DFT results

hybrid DFT (HSE06) predicts that a (001)-oriented Mo2WNb3 surface [Imma] (13.6 Å thick film) has a work function φ of 4.7 eV.
DFT (r2SCAN) gives a (10-10)-oriented Ga2ZnAg4Ca surface [R-3m] (6.4 Å thick film) a work function φ of 3.7 eV.
BLYP predicts that wurtzite AlN [P6_3mc] has a cell volume per atom of 11 Å³ per atom. Measurements on it find a volume of 10.43 Å³/atom (diffraction).
DFT (r2SCAN) gives a neutral H interstitial in MgLaRu [P31m] (27-atom cell) a density of states N(E) averaged over approximately EF ± 0.4 eV of 0.505 states/eV per atom.
DFT (PBEsol) predicts that a slab model of the (100) surface of CuIr (approx. thickness: 11 Å, orientation: {111} (parent cubic basis), substitution: Pt for outermost Cu) has a mean NN distance of 2.572 Å, a thickness between the outermost atoms of 8.991 Å and a distance from a substituent to the closest unsubstituted atom of the slab of 2.632 Å.
r2SCAN+D3(BJ)-ATM predicts that ZrSnBr6 [R-3] has a formation energy per atom of -1.5 eV/atom.
DFT (r2SCAN) gives a (100)-oriented Fe4HfGe2 surface [P4_2/mnm] (6.9 Å thick film) a mean NN distance of 2.469 Å, a geometric slab thickness excluding atomic radii of 6.426 Å and a smallest interatomic separation of 2.374 Å.
SevenNet-l3i5 (machine-learned potential) gives paramontroseite VO2 a cell volume per atom of 11 Å³ per atom. As measured, VO2 (Pnma) has a volume of 11.21 Å³/atom (diffraction).
MACE-MPA-0 (machine-learned potential) predicts that a (11-20)-oriented ZrHfCSb surface [P-3m1] (5.1 Å thick film) has an E_surf of 1.7 J m-2.
DFT (PBEsol) predicts that a neutral oxygen vacancy defect (Va(O)) (site 1 of 5) in ZnTe2V2O10 [P-1] (relative to the pure elements, supercell of 30 atoms) has an E_form of 3.7 eV.
DFT (r2SCAN) predicts that a (100)-oriented AuAgK2S2 surface [C2/m] (12.1 Å thick film) has an electron affinity χ of 1.9 eV.
r2SCAN+D3(BJ) predicts that a (001)-oriented AuBa2O4 surface [I4/mmm] (19.3 Å thick film) has a density of states N(E) averaged over approximately EF ± 0.2 eV of 0.086 states/eV per atom.